Simulation summary

When ordered W$_{0.8}$Mo$_{0.2}$N in P$\bar{6}$m2 is calculated with PBEsol, the DOS within ~0.2 eV of E$_F$ is 0.513 states/eV per atom.
When beta-LiAl in Fd-3m is calculated with TPSS, the DOS within ~0.2 eV of E$_F$ is 0.162 states/eV per atom and the average Fermi velocity is 5.545 10⁵ m/s.
When ZrTiNbN$_3$ in P3m1 is calculated with rev-vdW-DF2, the DOS within ~0.2 eV of E$_F$ is 0.394 states/eV per atom.
We ran SCAN on CSi$_3$ in Pmma and found that its DOS within ~0.2 eV of E$_F$ is 0.138 states/eV per atom.
We ran rev-vdW-DF2 on Ga$_2$BiCl in P$\bar{6}$m2 and found that its DOS within ~0.2 eV of E$_F$ is 0.306 states/eV per atom.
When ZrVC$_2$ in R$\bar{3}$m (-3.6% uniaxial deformation along [11$\bar{2}$0], cell otherwise fixed) is calculated with LDA, the DOS within ~0.2 eV of E$_F$ is 0.399 states/eV per atom, the average Fermi velocity is 4.318 10⁵ m/s, the E(ε) − E(0) is 24.12 meV atom⁻¹ and the axial stress under uniaxial loading (tensile positive) is -21.24 GPa.
We ran PBE on MnFe$_2$Pd$_3$ in P2/m (constrained to the MnFe$_2$Ni$_3$ lattice) and found that its DOS within ~0.2 eV of E$_F$ is 0.824 states/eV per atom, its spin polarization around the Fermi energy is 3.47 % and its maximum local spin moment is 2.788 μB.
We ran PBE+SOC on BaHfH6 in R-3m and found that its DOS within ~0.2 eV of E$_F$ is 0.080 states/eV per atom.
We ran LDA (VWN) on Nb$_2$V$_2$CN$_3$ in Imm2 (uniaxial strain ∥ [001]: +3%) and found that its DOS within ~0.2 eV of E$_F$ is 0.510 states/eV per atom.
We ran PBEsol on La$_3$Mg in Pm$\bar{3}$m (remark: doubtful) and found that its DOS within ~0.2 eV of E$_F$ is 1.257 states/eV per atom.
When CuO in P42/mmc (-0.75% biaxial strain in the (001) plane) is calculated with LDA, the DOS within ~0.2 eV of E$_F$ is 0.551 states/eV per atom, the average Fermi velocity is 3.054 10⁵ m/s, the E(ε) − E(0) is 0.872 meV atom⁻¹ and the avg. in-plane stress (+ = tension) is -1.535 GPa.
We ran PBE+SOC on TaGe2 in I4/mmm and found that its DOS within ~0.2 eV of E$_F$ is 0.271 states/eV per atom and its average Fermi velocity is 7.802 10⁵ m/s.
We ran SCAN on Sc$_5$N$_4$P in C2/m and found that its DOS within ~0.2 eV of E$_F$ is 0.100 states/eV per atom.
We ran LAK on CuInCr$_2$Se$_6$ in R3 and found that its DOS within ~0.2 eV of E$_F$ is 0.374 states/eV per atom, its spin polarization around the Fermi energy is 59.95 % and its maximum local spin moment is 2.947 μB.
We ran revPBE on Ce$_2$SbO$_2$ in I4/mmm and found that its DOS within ~0.2 eV of E$_F$ is 1.739 states/eV per atom, its spin polarization around the Fermi energy is 95.18 % and its maximum local spin moment is 0.519 μB.
When antiperovskite Sc$_3$BIn is calculated with PBEsol, the DOS within ~0.2 eV of E$_F$ is 0.955 states/eV per atom.
When Hf$_4$CN$_3$ in Pmmm is calculated with LDA, the DOS within ~0.2 eV of E$_F$ is 0.285 states/eV per atom.
We ran rev-vdW-DF2 on PtTe$_2$ in P$\bar{3}$m1 and found that its DOS within ~0.2 eV of E$_F$ is 0.423 states/eV per atom, its average Fermi velocity is 5.647 10⁵ m/s, its ħω_p (directional average) is 4.569 eV, its ab-plane unscreened plasma frequency is 4.729 eV, its Drude plasma frequency for light polarized along c is 4.231 eV and its orientation-averaged ρλ product is 16.96 10⁻¹⁶ Ω m². When it is measured, the plasma energy is 3.43 eV (in the basal plane, 10 K, Drude-Lorentz fit to infrared conductivity) and the plasma energy is 3.43 eV (in the basal plane, at 10 K, from infrared reflectivity, on a single crystal).
We ran r2SCAN on W$_4$TiCN$_4$ in P3m1 and found that its DOS within ~0.2 eV of E$_F$ is 0.504 states/eV per atom.
We ran PBEsol on Na$_2$Mg$_5$Sn$_3$ in I4/mmm (remark: doubtful) and found that its DOS within ~0.2 eV of E$_F$ is 0.300 states/eV per atom.
We ran PBE on Si$_4$GeC$_3$ in P$\bar{4}$3m (-3% (110) biaxial strain) and found that its DOS within ~0.2 eV of E$_F$ is 0.127 states/eV per atom and its avg. in-plane stress (+ = tension) is -11.32 GPa.
When ScRuP in P$\bar{6}$2m is calculated with r2SCAN, the DOS within ~0.2 eV of E$_F$ is 0.295 states/eV per atom.
We ran PBE on La$_2$NiGaSb$_4$ in P$\bar{4}$m2 and found that its DOS within ~0.2 eV of E$_F$ is 0.403 states/eV per atom.
We ran PBE on TiAgAl2 in P4/mmm (at 1.5 GPa) and found that its DOS within ~0.2 eV of E$_F$ is 0.490 states/eV per atom and its average Fermi velocity is 4.507 10⁵ m/s.
We ran PBE on Y$_2$InPb$_5$ in I4/mmm and found that its DOS within ~0.2 eV of E$_F$ is 0.572 states/eV per atom, its Hill shear modulus is 14.17 GPa, its polycrystalline Young's modulus (Hill) is 38.81 GPa, its elastic stiffness c11 is 71.97 GPa, its elastic stiffness c12 is 32.36 GPa and its elastic stiffness c13 is 44.19 GPa.
When CdSiAsI in P3m1 is calculated with rev-vdW-DF2 (remark: doubtful), the DOS within ~0.2 eV of E$_F$ is 0.170 states/eV per atom.
We ran SCAN on NbMoRuAu in F$\bar{4}$3m (at 2 GPa) and found that its DOS within ~0.2 eV of E$_F$ is 1.474 states/eV per atom and its average Fermi velocity is 2.603 10⁵ m/s.
When BaAl4 in I4/mmm (+1.5% uniaxial strain along [001]) is calculated with LAK, the DOS within ~0.2 eV of E$_F$ is 0.225 states/eV per atom.
When Pt$_4$AgZnIn$_2$ in P4/mmm is calculated with PW91, the DOS within ~0.2 eV of E$_F$ is 0.224 states/eV per atom.
When Pb3HgTaP4 in P-43m (at 8 GPa) is calculated with PBE, the DOS within ~0.2 eV of E$_F$ is 0.415 states/eV per atom.
When Zr$_2$AlS$_3$ in P$\bar{3}$m1 (at 0.5 GPa) is calculated with PBE+rVV10L, the DOS within ~0.2 eV of E$_F$ is 0.335 states/eV per atom.
We ran PBEsol on Co$_2$NiSi$_6$ in I4/mmm (-0.8% (110) biaxial strain) and found that its DOS within ~0.2 eV of E$_F$ is 0.254 states/eV per atom.